compound  symmetry  case  functional  remark  result  experimental value
ordered BaZr0.5Ti0.5O3  P4mm, #99  neutral O vacancy (next to 2 Zr), 40-atom cell  r²SCAN+D3(BJ)-ATM  doubtful: the moment doesn't fit the electron count, so bands are partly filled on this k-mesh  calculated widest gap in the density of states around E_F 1.739 eV; calculated E_gap (HOMO-LUMO) 0.000 eV  undoped BaZr0.5Ti0.5O3 (alloy, Pm-3m): band gap 3.3 eV (diffuse reflectance)
ScInSe3  P3m1, #156  free-standing 2D crystal, 1 layer  DFT (LDA)  doubtful  EA 4.1 eV  -
C  Fmmm, #69  free-standing 2D crystal, 1 layer  rev-vdW-DF2  doubtful  work function φ 4.4 eV  C (graphene monolayer, P63/mmc): work function 4.63 eV (monolayer, ultraviolet photoelectron spectroscopy)
V2MnCoSb2  R3m  -  hybrid DFT (HSE06)  -  calculated minimum direct band gap 1.131 eV  -
2H-AlN  -  -  BLYP  doubtful: it includes the strain energy of another functional's geometry  E_f -1.7 eV per atom  formation enthalpy -318 kJ/mol (hexagonal, 298.15 K)
B6P  R-3m, #166  neutral B vacancy (next to 6 B), 28-atom cell, P-rich  MS2  doubtful: it includes the strain energy of another functional's geometry  defect formation energy 4.9 eV  -
PtPdGeSi(0 0 1) surface  P2_1/m, #11  12.2 Å film  RPBE  -  work function φ 4.3 eV  -
ordered Cd0.5Zn0.5S(11-20) surface  P3m1, #156  8.0 Å film  AM05  -  E_vac − E_VBM 6.1 eV  -